DFT results

Q: What does non-SCC DFTB (tight binding) give for SiO2 [Cc]?
A: The atomic volume is 14.3 A^3/atom.
When it is measured, the volume is 14.74 Å³/atom (diffraction).

Q: What does DFT (r2SCAN) give for a gallium-for-aluminum substitution (GaAl) (next to 9 Al and 5 Ru) in Al3 Ru2 [I4/mmm] (16.7% Ga)?
A: The density of electronic states g(E) within roughly 0.4 eV on either side of the Fermi level is 0.318 states/eV per atom.

Task: estimate the PBEsol+D3(BJ) result for β-Ge$_{3}$N$_{4}$ [P6$_{3}$/m] (remark: doubtful: it includes the strain energy of another functional's geometry).
Answer: formation energy -0.28 eV atom⁻¹
Measurements on Ge3N4 (phase not stated) find a formation enthalpy of -61.9 kJ/mol, or -0.0917 eV/atom (298 K).

Task: estimate the DFT (r2SCAN) result for ordered Sn$_{0.5}$Si$_{2.5}$N$_{4}$ [Pm].
Answer: atomic volume 11.3 A^3/atom

Q: What does DFT-PBE give for 3C-GeC?
A: The Hill-averaged shear modulus G$_{H}$ is 146.1 GPa, the VRH Young's modulus is 343.7 GPa, the stiffness matrix element C11 is 314.5 GPa, the stiffness matrix element C12 is 108.1 GPa, the stiffness matrix element C44 is 184.4 GPa and the Hill-averaged Poisson ratio is 0.176.

Q: What does r2SCAN+D3(BJ) give for a sheet of In3GaTe4 [Pm] (1 layer)?
A: The directional harmonic mean hole mass ⟨1/m$_{h}$*⟩⁻¹ is 3.054 m_0.

Q: What does DFT-PBEsol give for N substituting for C (site 1 of 2) in Hf2TiC3 [Immm] (16.7% N)?
A: The lattice parameter along the a axis is 3.185 angstrom, the b lattice parameter is 4.497 angstrom, the unit cell dimension c is 9.536 angstrom, the average of the 6 shortest interatomic distances from the doping site is 2.252 angstrom and the change in cell volume per atom is -1.018 %.

Q: What does DFT-PBEsol give for the (101) ThCr2Si2-type SrCo$_{2}$P$_{2}$ surface (10.6 Å film)?
A: The E$_{vac}$ − E$_{F}$ is 4.44 eV.

Q: What does PBE+D3(BJ) give for an arsenic-for-selenium substitution (AsSe) in ordered GaSe$_{0.25}$S$_{0.75}$ [P3m1] (under -2.4% of biaxial strain in the (0001) plane, 1 in 4) (remark: doubtful)?
A: The substitution energy E$_{sub}$ is 1.66 eV.

Q: What does DFT (LDA) give for neutral antisite tungsten on the molybdenum sublattice (WMo) in Mo1 W2 [P$\bar{3}$m1] (27-atom cell)?
A: The density of electronic states g(E) within roughly 0.4 eV on either side of the Fermi level is 0.523 states/eV per atom.

Q: What does DFT-PBEsol give for Co3 Ir1 Ru1 [Cm]?
A: The lattice parameter along the a axis is 8.354 angstrom, the b lattice parameter is 2.581 angstrom, the unit cell dimension c is 6.210 angstrom and the cell angle beta (conventional cell) is 119.8 degrees.

Q: What does DFT (r2SCAN) give for Ge2 Si9 Sn1 [Cm]?
A: The electron band mass is 0.27 m_0.

Task: estimate the PET-OMat-S+D3(BJ) (machine-learned potential) result for the (11$\bar{2}$0) ordered InAs$_{0.75}$Sb$_{0.25}$ surface [P3m1] (8.9 Å film).
Answer: surface energy γ 0.54 J/m²

Task: estimate the PBE0 result for Hg substituting for Y in YAlN2 [R-3m] (1 in 7).
Answer: computed largest energy gap near the Fermi level 1.909 eV and computed energy separation between the highest filled and lowest empty states 0.000 eV

Task: estimate the PBE+D3(BJ) result for a neutral vacant iodine site (VI) (site 2 of 2) in β-BiI (24-atom cell).
Answer: mean radial shift ⟨Δr⟩ of the defect's first neighbours (negative if inward) -0.326 angstrom and maximum host-atom displacement 0.394 angstrom

Task: estimate the r2SCAN+rVV10 result for a freestanding sheet of O4 Pb3 Sn1 [I4mm] (1 layer) (remark: doubtful).
Answer: E$_{vac}$ − E$_{VBM}$ 4.53 eV